First-principles data

When Bi4Ru6O19 [P1, triclinic] is calculated with DFT-r2SCAN, the bulk modulus B is 81 GPa.

When Hf3Ge2B4 [P-3m1, trigonal] is calculated with DFT-r2SCAN, the bulk modulus B is 171 GPa.

We ran DFT-r2SCAN on tetragonal InTe [I4/mcm, tetragonal] and found that its bulk modulus B is 23 GPa. Experiment gives InTe (I4/mcm) a bulk modulus of 28.7 GPa (high-pressure diffraction).

We ran r2SCAN+U on MgMnO2 [R-3m, rhombohedral] and found that its bulk modulus B is 163 GPa.